First-principles data

Experimentally, NiNb2O6 (Pbcn) has a = 14.032, b = 5.687, c = 5.033 Å (diffraction, on the paper's own axes). Within rev-vdW-DF2, NiNb2O6 (Pbcn) is found to have a lattice constant a of 14.006 Å, a lattice constant b of 5.693 Å and a lattice constant c of 5.031 Å.